Nd2Si2O7 (P41212) by r²SCAN => volume 13.3 Å³/atom; vs measured: Nd2Si2O7 (P212121): volume 13.84 Å³/atom (diffraction)